revM06 predicts that monoclinic BaPbHgO2Br2 (No. 8) has a theoretical smallest direct gap of 5.568 eV. DSH gives trigonal Mg3Hg2ZnS6 (No. 156) a theoretical smallest direct gap of 2.169 eV. GW (G0W0@HSE06) gives rhombohedral NaAgF6 (No. 148) (+2% uniaxial strain along [1-100]) a theoretical smallest direct gap of 6.081 eV. DD-r2SCANH predicts that Ba5P4 (Cmce) (+3% biaxial strain in the (001) plane) has a theoretical smallest direct gap of 1.978 eV. PBE0 gives trigonal SnPtS4 (No. 164) (at 0.5 GPa) a theoretical smallest direct gap of 2.875 eV. HSE06@PBE gives cristobalite-like germanium(IV) selenide (No. 122) a theoretical smallest direct gap of 2.521 eV. Experimentally, GeSe2 (P21/c) has a band gap of 2.5 eV (crystalline). hybrid DFT (HSE06) gives wurtzite zinc monoselenide (No. 186) a theoretical smallest direct gap of 2.475 eV. Experiment gives it a band gap of 2.8 eV (wurtzite, 300 K, direct). TM predicts that trigonal ordered Hf0.2Zr0.8Se2 (No. 164) (+3% uniaxial strain along [11-20], other dimensions held) has a theoretical smallest direct gap of 0.975 eV. rSCAN predicts that tetragonal ordered Ga0.25Al0.75N (No. 115) (-3.6% biaxial strain in the (001) plane) has a theoretical smallest direct gap of 4.117 eV. Experimentally, Ga0.25Al0.75N (alloy, wurtzite, P63mc) has a band gap of 5.25 eV (film, 300 K, deep-UV photoluminescence). DFT-PBEsol predicts that scheelite-type strontium tungsten oxide (-0.8% uniaxial strain along [110]) has a theoretical smallest direct gap of 4.426 eV. AM05 gives B3N2P (Imm2) (+3.6% biaxial strain in the (100) plane, other dimensions held) a theoretical smallest direct gap of 0.263 eV. hybrid DFT (HSE06) predicts that B-ditantalum pentoxide (No. 15) has a theoretical smallest direct gap of 4.939 eV. Experiment gives Ta2O5 (Amm2) a band gap of 4.0 eV (powder, diffuse reflectance). r2SCAN+SOC gives orthorhombic AlInPBi (No. 25) (remark: doubtful: the gap is so narrow that the bands may be crossed or inverted) a theoretical smallest direct gap of 0.112 eV. DSH predicts that cubic Mg3NSb (No. 221) has a theoretical smallest direct gap of 1.563 eV. Experimentally, Mg3NSb (Pm-3m) has a smallest direct gap of 1.3 eV (film, 295 K, optical absorption onset). hybrid DFT (HSE06) gives orthorhombic ordered AgIn0.5Ga0.5O2 (No. 51) a theoretical smallest direct gap of 1.802 eV. hybrid DFT (HSE06) gives SrAl4O7 (C2/c) (+2% biaxial strain in the (001) plane) a theoretical smallest direct gap of 5.291 eV. As measured, SrAl4O7 (C2/c) has an optical gap of 5.11 eV (powder, doped with 15% Dy3+, combustion synthesis, UV absorption). DFT (LDA) predicts that orthorhombic barium carbonate (BaCO3) (No. 44) has a theoretical smallest direct gap of 4.290 eV. hybrid DFT (HSE06) gives rhombohedral Cd4Zn3Te7 (No. 160) a theoretical smallest direct gap of 1.619 eV. DFT-PBEsol predicts that cubic ordered Cs0.75K0.25Au (No. 221) has a theoretical smallest direct gap of 1.313 eV. B3PW91 gives orthorhombic diantimony triselenide (+2% uniaxial strain along [001], other dimensions held) a theoretical smallest direct gap of 1.998 eV. Experimentally, unstrained Sb2Se3 (orthorhombic, Pnma) has a smallest direct gap of 1.17 eV (298 K). hybrid DFT (HSE06) predicts that trigonal ZrTi2Ni3Si3 (No. 156) (on the lattice of ZrTi2Pt3Si3) has a theoretical smallest direct gap of 1.357 eV. hybrid DFT (HSE06) gives chalcopyrite-type zinc silicon diphosphide (+1% biaxial strain in the (100) plane) a theoretical smallest direct gap of 2.100 eV. Measurements on unstrained ZnSiP2 (chalcopyrite, I-42d) find a smallest direct gap of 2.96 eV (298 K, at Gamma). WC gives rhombohedral AcRhH6 (No. 166) (-3% biaxial strain in the (0001) plane, other dimensions held) a theoretical smallest direct gap of 2.170 eV. M06-SX gives monoclinic nitrogen monosulfide (NS) (No. 14) (at 3 GPa) (remark: doubtful: a label or description may not fit the structure that was computed) a theoretical smallest direct gap of 3.508 eV. evGW0@r2SCAN predicts that Cs2Bi2O5 (P1) (-0.75% uniaxial strain along [100]) has a theoretical smallest direct gap of 3.262 eV. hybrid DFT (HSE06) gives tetragonal MgAg2TiS4 (No. 82) a theoretical smallest direct gap of 2.772 eV. hybrid DFT (HSE06) predicts that RbO2Cl (Cmcm) has a theoretical smallest direct gap of 4.792 eV. SCAN+rVV10 predicts that tetragonal indium orthoarsenate (InAsO4) (No. 88) has a theoretical smallest direct gap of 2.159 eV. DD-r2SCANH gives cubic ordered Hf0.75Ti0.25O2 (No. 215) a theoretical smallest direct gap of 5.660 eV. DFT (LDA) gives rhombohedral ordered In0.8Ga0.2P0.2As0.8 (No. 160) (+4.5% biaxial strain in the (0001) plane, other dimensions held) (remark: doubtful: the gap is so narrow that the bands may be crossed or inverted) a theoretical smallest direct gap of 0.069 eV. hybrid DFT (HSE06) predicts that YSc2GaN4 (Cmmm) (-1.6% biaxial strain in the (001) plane) has a theoretical smallest direct gap of 1.434 eV. hybrid DFT (HSE06) predicts that trigonal HgAsP (No. 156) (remark: doubtful: the gap is so narrow that the bands may be crossed or inverted) has a theoretical smallest direct gap of 1.144 eV.